Simulation summary

rVV10 run on C₆H₅N₃OS (#4), at 6 GPa finished: volume = 8.5 Å³/atom; vs expt.: C6H5N3OS (P21) at ambient pressure: volume 10.86 Å³/atom (diffraction)